DFT results

At the DFT (PBE) level, ThCr2Si2-type LaPd2As2 shows a volume of 19.9 Å^3/atom. According to DFT-LDA, LiAgO (space group F-43m, #216) has a minimum optical phonon frequency ω_min at the Γ point (imaginary modes negative) of -25.31 cm-1. At the PBE+D3(BJ) level, GaAl2B3N6 (space group Cm, #8) (under uniaxial strain of +1.5% in the [010] direction) shows a volume of 9.0 Å^3/atom. According to PBE0@PBE, WMoO6 (space group Pm) (+3.6% biaxial strain in the (001) plane) has a computed minimum direct band gap of 5.025 eV. At the PET-OMat-S (machine-learned potential) level, K3TaNb2O9 (space group P4mm, #99) (+4.5% shear deformation between [110] and [001]) (remark: doubtful: the cells may differ in a second way, such as a distortion that only some of them made, so their differences needn't come from the stated change) shows an E_strain of 5.268 meV per atom. According to DFT (PBEsol), In2GaAlSe6 (space group R3, #146) has a volume of 23.0 Å^3/atom. According to WC, CoPt3AgCd3 (space group P4mm, #99) has a density of states within about 0.2 eV of the Fermi energy of 0.795 states/eV per atom, a spin polarisation in the vicinity of the Fermi level of -56.82 % and a largest atomic spin magnetic moment of 1.608 μB. At the LAK level, HfZrCN (space group R3m, #160) shows a density of states within about 0.2 eV of the Fermi energy of 0.216 states/eV per atom and a Fermi-surface average of v_F of 9.231 10⁵ m/s. According to revPBE, epsilon-TiH2 (space group I4/mmm, #139) (remark: without LO-TO splitting) has a highest phonon wavenumber at q = 0 (without LO–TO splitting) of 1312 cm-1. At the DFT (PBEsol) level, sarcopside-type Ni3P2O8 (space group P21/c) (+3% uniaxial strain along [010]) shows a longest Ni–X distance (X = first-shell neighbor) of 2.158 Å and an avg. transverse strain ε_T of -0.834 %. According to DFT (PBEsol), Heusler TiCo2Sn has a magnetization M of 0.50 μB/atom. Experimentally, it has a net moment of 0.492 μB/atom (at 5 K, by SQUID magnetometry, on a polycrystal). At the PET-OMAD-S (machine-learned potential) level, InGa2N3 (space group Cmc2_1, #36) (under uniaxial strain of -1.5% in the [100] direction) shows a volume of 12.6 Å^3/atom. At the DFT (PBE) level, zinc blende ZnS (space group F-43m, #216) (+2% equibiaxial strain in (111)) (remark: without LO-TO splitting) shows a highest phonon wavenumber at q = 0 (without LO–TO splitting) of 254 cm-1. In experiments on unstrained ZnS (F-43m), the highest zone-centre phonon is 278 cm⁻¹ (at 16 K, by Raman scattering). According to PBEsol+D3(BJ), Ba3Mg2CdB3O9F3 (space group R3, #146) has a computed energy gap of 3.41 eV. According to PBE+D3(BJ), alpha-MgCl2 (under 2 GPa pressure) has a volume of 20.5 Å^3/atom. In the lab, MgCl2 (R-3m) at ambient pressure shows a volume of 21.88 Å³/atom (diffraction). At the RPBE level, Li2BaGa2 (space group I4/mmm, #139) shows a formation energy per atom of -0.28 eV/atom.